First-principles data

Calculations on orthorhombic LaAg4In intermetallic (Cmmm, orthorhombic) with r2SCAN+SOC yield a heat of formation of -0.27 eV atom⁻¹. With HSE06 hybrid DFT, we obtain for rhombohedral Cu4BeS4Te (R3m, rhombohedral) a heat of formation of -0.28 eV atom⁻¹. With r2SCAN meta-GGA, we obtain for trigonal GaCsAsH (P3m1, trigonal) a lattice parameter a of 4.140 Å, a length of lattice vector c of 6.640 Å, a D_calc of 4.693 g/cm3 and a nearest-neighbor distance averaged over all atoms of 2.138 Å. Calculations on Mg4IrCuIn2 (P-6m2) with MACE-MPA-0 (machine-learned potential) yield a lowest optical-branch frequency at the BZ center (negative for an imaginary mode) of 53.22 cm⁻¹. Calculations on Mg3Cd2ZnO6 (Amm2) with rVV10 yield a D_calc of 4.905 g/cm3, a nearest-neighbor distance averaged over all atoms of 2.051 Å, a lattice parameter a of 4.532 Å, a lattice parameter b of 3.571 Å, a length of lattice vector c of 19.21 Å and an average nearest-neighbor distance at the 4-coordinate Cd site of 2.276 Å. Calculations on GaAl3Sb4 (Cm) with PBEsol+D3(BJ) yield a theoretical electronic band gap of 0.47 eV. Calculations on hcp Ru (P63/mmc) (+3% uniaxial strain along [11-20]) with HSE06 hybrid DFT yield a theoretical electronic band gap of 0.00 eV. When unstrained Ru (P63/mmc) is measured, the band gap is 0 eV (a metal, no gap). Calculations on trigonal titanium manganese telluride TiMnTe4 (P-3m1, trigonal) (+2.25% shear strain between [11-20] and [0001]) with DFT-LDA yield a D(E) averaged from about 0.2 eV below to about 0.2 eV above EF of 0.625 states/eV per atom, a spin polarization around the Fermi energy of -32.51 %, a maximum spin magnetic moment on a single atom of 2.344 μ_B, an E(ε) − E(0) of 0.970 meV per atom and a τ of 0.573 GPa. With r2SCAN meta-GGA, we obtain for trigonal GaB7N8 (P3m1, trigonal) a theoretical electronic band gap of 5.45 eV. With MS-B86bl, we obtain for MgPd5Se (P4/mmm) an atomic volume of 15.8 Å³ per atom. With HSE06 hybrid DFT, we obtain for rhombohedral beryllium zinc sulfide BeZnS2 (R3m, rhombohedral) a theoretical Eg^dir of 4.503 eV. With HSE06 hybrid DFT, we obtain for trigonal cesium lithium cadmium fluoride CsLiCdF6 (P312, trigonal) a heat of formation of -1.80 eV atom⁻¹.